Computed values

- NdSH (No. 129): r2SCAN cell volume per atom 17 A^3/atom
- K2NaGeOF5 (No. 107), (110) in-plane biaxial strain of +0.75%: r2SCAN cell volume per atom 14 A^3/atom
- M-type LuTaO4 (C2/c), -0.5% biaxial strain in the (001) plane: PBEsol cell volume per atom 12 A^3/atom [measured: unstrained LuTaO4 (P2/c): volume 11.92 Å³/atom (diffraction)]
- TaCo2Al5 (I4/mmm): r2SCAN cell volume per atom 13 A^3/atom
- BaZrPd2Sb2 (No. 164), (0001) in-plane biaxial strain of +1.5%: MS-PBEl cell volume per atom 25 A^3/atom
- rock-salt indium phosphide (No. 225): rev-vdW-DF2 cell volume per atom 21 A^3/atom [measured: InP (F-43m): volume 25.03 Å³/atom (diffraction)]
- Rh8Au (I4/mmm), -3% biaxial strain in the (001) plane: r2SCAN cell volume per atom 14 A^3/atom
- Lu2SnSe (No. 166): PBEsol cell volume per atom 24 A^3/atom
- Ru3Al2Si (No. 65), (100) in-plane biaxial strain of +3%: PBEsol cell volume per atom 13 A^3/atom
- La2MnIr3P4 (No. 115): SevenNet-0 (machine-learned potential) cell volume per atom 17 A^3/atom
- Zr12AlGaO2 (No. 148): PBEsol cell volume per atom 19 A^3/atom
- Sn2SeTe (No. 31): rev-vdW-DF2 cell volume per atom 30 A^3/atom